First-principles data

r²SCAN run on NiPt (R-3m), (0001) surface, slab: large finished: adsorption energy of H2O by r2SCAN = -0.24 eV, adsorption energy of NH3 by r2SCAN = -0.50 eV, adsorption energy of H2O less that of NH3 by r2SCAN = 0.26 eV
r²SCAN run on rhombohedral Tc3C2 (R-3m, No. 166) finished: formation energy = -0.01 eV/atom
GGA-PBEsol run on tetragonal Tc4ScGe2 (P4_2/mnm, No. 136) finished: volume = 15.5 Å³/atom
r²SCAN run on BaSrGaTaO6 (F-43m) finished: bulk modulus = 178 GPa
PBE0 run on MoGa2 (Fddd) finished: calculated band gap = 0.00 eV
r²SCAN run on trigonal CuPd2 (P-3m1, No. 164) finished: volume = 13.9 Å³/atom
BEEF-vdW against the same mixture relaxed again run on Li3FeAl2O6 (I-42d), compare: mixture finished: energy in BEEF-vdW above the mixture of its competing phases = -12 meV per atom
r2SCAN+rVV10 run on Ag2Hg4Cd2In2TeS9 (C2) finished: net magnetic moment = 0.00 μB/atom
r2SCAN+rVV10 run on trigonal AlLaGeTe (P-3m1, No. 164) finished: formation energy = -0.86 eV/atom
r²SCAN run on cubic Ru2Sc (Fd-3m, No. 227) finished: density = 8.46 g/cm³, energy above competing phases = 46 meV/atom, cohesive energy = 5.89 eV/atom, states at Fermi level = 0.80 per eV per atom
r²SCAN run on orthorhombic FeCr11Si24 (C222, No. 21) finished: net magnetic moment = 0.00 μB/atom
r²SCAN run on rhombohedral Pt3W (R-3m, No. 166) finished: net magnetic moment = 0.00 μB/atom
an estimate of Ce³⁺'s light (PBEsol ΔSCF and a learned potential's force constants, scaled to measurement) run on orthorhombic Sr2Si5N8 (Pnma, No. 62) finished: estimated energy of Ce³⁺'s 5d-4f emission = 2.61 eV
r²SCAN run on triclinic MnZnN2 (P1, No. 1) finished: volume = 11.2 Å³/atom
GGA-PBEsol run on orthorhombic VNb7O20 (Immm, No. 71) finished: shear modulus = 62 GPa, Young's modulus = 165 GPa
r²SCAN run on tetragonal Rh2SrP4 (I4/mmm, No. 139), (211)-oriented surface finished: work function = 4.27 eV